DFT results

Bi4SeTe5 (space group C2/m) / rVV10 / bulk modulus K 34 GPa
In5As2Sb3 (space group Imm2), -4.5% biaxial strain parallel to (001) / r²SCAN (remark: without LO-TO splitting) / top zone-centre optical mode 222 cm⁻¹
Ag2CaBaAs2 (space group P-3m1) / r²SCAN (remark: doubtful: the gap is so narrow that the bands may be inverted) / directional harmonic mean hole mass ⟨1/m_h*⟩⁻¹ 0.057 mₑ
Ir3RuSr8 (space group Pm-3m), uniaxially strained by +1% along [111] / PBEsol / volume 30 Å³/atom
Al3CoSc3Si2 (space group P-62m) / optB88-vdW / formation energy per atom -0.7 eV atom⁻¹
face-centered cubic silver, -1.5% biaxial strain parallel to (111) / LAK / ρλ figure of merit for basal-plane transport 8.900 10⁻¹⁶ Ω m² / c-axis resistivity–mean free path product 9.224 10⁻¹⁶ Ω m² / mean in-plane stress (negative in compression) -2.283 GPa
SnPS3 (space group R-3), uniaxially strained by -2% along [11-20] / r2SCAN+rVV10 / theoretical minimum vertical band gap 1.951 eV
AlB5N6 (space group P3m1), +0.75% biaxial strain parallel to (0001) / PBEsol / energy difference ΔE with respect to the unstrained lattice 1.879 meV atom⁻¹ / mean in-plane stress (negative in compression) 6.186 GPa
FeAlO3 (space group Amm2) / HSE06 (remark: not the ground state; doubtful) / volume 11 Å³/atom; vs experiment: FeAlO3 (Pna21): volume 9.85 Å³/atom (298 K, diffraction)
Zn2Cd3Se4Te (space group Cm), at 2 gigapascals / GLLB-SC / theoretical VBM–CBM gap 1.4 eV
Ga4ScN5 (space group I-4m2) / PET-OMat-S+D3(BJ) (machine-learned potential) / lowest zone-centre optic mode frequency (negative when imaginary) 100.2 cm⁻¹ / mean phonon thermal conductivity κ_ph at a temperature of 300 K 74.54 W/m·K / lattice contribution to the thermal conductivity normal to the c axis at 300 K 92.22 W/m·K / lattice thermal conductivity (κ_xx + κ_yy + κ_zz)/3 at 300 K with one isotope per element 82.10 W/m·K
TeO3 (space group Pnma) / HSE06 / theoretical minimum vertical band gap 2.932 eV
FeCo2MnN (space group P4/mmm) / PET-OMat-S (machine-learned potential) / formation energy per atom -0.1 eV atom⁻¹
Li2Sr2SSeF2 (space group P4mm) / TPSS / theoretical VBM–CBM gap 3.4 eV
Sc2H2O2SeS (space group Pm) / SevenNet-0 (machine-learned potential) / lowest zone-centre optic mode frequency (negative when imaginary) 83.54 cm⁻¹
InScF4 (space group C2/c) / PET-MAD-S 1.6 (machine-learned potential) / VRH shear modulus G 19.68 GPa / Hill-averaged Young's modulus 46.82 GPa / Poisson's ratio (Voigt–Reuss–Hill average) 0.190 / longitudinal sound speed in the polycrystalline material 3.571 km/s / shear sound speed (polycrystalline) 2.210 km/s / θ_D^el 286.8 K
Co2Mo (space group Fd-3m) / PBEsol (remark: without LO-TO splitting) / top zone-centre optical mode 416 cm⁻¹
ilmenite-type magnesium metagermanate, -3% biaxial strain parallel to (10-10) / HSE06 / theoretical minimum vertical band gap 6.302 eV / energy difference ΔE with respect to the unstrained lattice 20.77 meV atom⁻¹ / mean in-plane stress (negative in compression) -11.88 GPa; vs experiment: unstrained MgGeO3 (Pbca): optical gap 5.68 eV (polycrystal, 295 K, diffuse reflectance)
Sn2Pb2SSe3 (space group Pmm2), +1.5% strain along [010], no Poisson relaxation / r²SCAN / avg. NN distance r_NN 2.903 Å / shortest Se nearest-neighbour distance 2.914 Å / longest Se–X distance (X = first-shell neighbor) 3.239 Å
AlB3N4 (space group P-4m2) / HSE06 / theoretical minimum vertical band gap 4.902 eV
GaK2Cl5 (space group I4mm) / r²SCAN (remark: doubtful) / directional harmonic mean hole mass ⟨1/m_h*⟩⁻¹ 2.370 mₑ
NaSbW2O8 (space group I-4) / HSE06 / theoretical density 6.873 g/cm^3 / avg. NN distance r_NN 1.892 Å / lattice constant a 5.230 Å / unit-cell parameter c 11.31 Å / average of the 8 shortest interatomic distances from the Sb site 2.409 Å
wurtzite BAs (space group P63mc) / DD-RSH-CAM / theoretical VBM–CBM gap 1.8 eV; vs experiment: BAs (cubic (zinc blende), F-43m): band gap 1.82 eV (single crystal, 300 K, UV-visible absorption)
In2Ge2Ga2TeSe5 (space group Amm2) / r²SCAN / volume 24 Å³/atom
BiMg4PN6 (space group Cm) / r²SCAN / lowest zone-centre optic mode frequency (negative when imaginary) 150.4 cm⁻¹ / one-third of the trace of the high-frequency dielectric tensor 5.187 / directionally averaged long-wavelength refractive index 2.277
CuBC4N4 (copper(I) tetracyanoborate) (space group P-43m) / r²SCAN / lattice constant a 5.386 Å / theoretical density 1.897 g/cm^3 / avg. NN distance r_NN 1.273 Å / shortest C nearest-neighbour distance 1.152 Å / longest C–X distance (X = first-shell neighbor) 1.152 Å; vs experiment: a = 5.431 Å (X-ray diffraction), density 1.94 g/cm³ (experimental density, not X-ray)
BiGaSe (space group P2_1/m) / v2-sregTM / directional harmonic mean hole mass ⟨1/m_h*⟩⁻¹ 0.127 mₑ
wurtzite boron phosphide, (0001)-plane biaxial strain: -3%, cell clamped out of plane / r²SCAN / energy difference ΔE with respect to the unstrained lattice 34.55 meV atom⁻¹ / mean in-plane stress (negative in compression) -16.68 GPa
Al2Au2SeS3 (space group C2) / optB88-vdW+U / directional harmonic mean hole mass ⟨1/m_h*⟩⁻¹ 0.804 mₑ
MgSrO4 (space group C2) / r²SCAN / static k value 8
NiScF6 (space group R-3), at 6 gigapascals / r2SCAN+rVV10 / magnetic moment 0.4 μB per atom
ZnHgS2 (space group Pna2_1), (001)-plane biaxial strain: +2%, cell clamped out of plane / DD-r2SCANH / theoretical VBM–CBM gap 1.9 eV